Calculated properties

crystal; space group; system; theory; remark; conduction-band effective mass [mₑ]; measured
PbTl2Se2O8; R-3m; -; r²SCAN+rVV10; -; 0.62; -
YBrClI; P-1; -; HSE06+D3(BJ); -; 1.11; -
BeZn3TeS3; Imm2; Cm-type order, 42% pairs of dissimilar atoms; PBEsol; -; 0.21; -
MgBi2O6; P-31m; -; r2SCAN; -; 0.20; -
hexachlorobenzene (C6Cl6); -; -; MVS; doubtful; 1.04; -
Sn3O4; P21/c; -; AK13; -; 0.63; -
SiH8; I-4m2; -; MS1; doubtful; 1.15; -
Sn3Br4I2; P-3m1; -1% biaxial strain in the (0001) plane; LDA; -; 0.48; -
Ba2BiTaO6; Pmm2; ε = -3% along [010], all other strain components zero; rSCAN; doubtful; 1.27; -
C26H18N4Ni; Cmc21; at 1.5 GPa; HSE06; -; 1.60; -
CdI2-type NiO2; -; [1-100] axis strained uniaxially by -1.6%; r²SCAN+rVV10; doubtful; 0.76; -
C6H5FN2; P-1; at p = 4 GPa; r²SCAN+D3(BJ); doubtful; 4.06; -
wurtzite ZnS; -; biaxial ε_∥ = -1.5%, (11-20) plane; PBEsol; -; 0.18; unstrained ZnS (P63mc): electron mass = 0.28 m_e (experimental value quoted from Madelung's 1992 compilation)
FrCs2Ag3Sb2; R-3m; -; r2SCAN; -; 0.41; -
Ba3RhC3N3; P63/m; [11-20] axis strained uniaxially by -1.6%; r2SCAN; -; 0.73; -
PbMgS2; P3m1; at p = 8 GPa; PBEsol; -; 0.46; -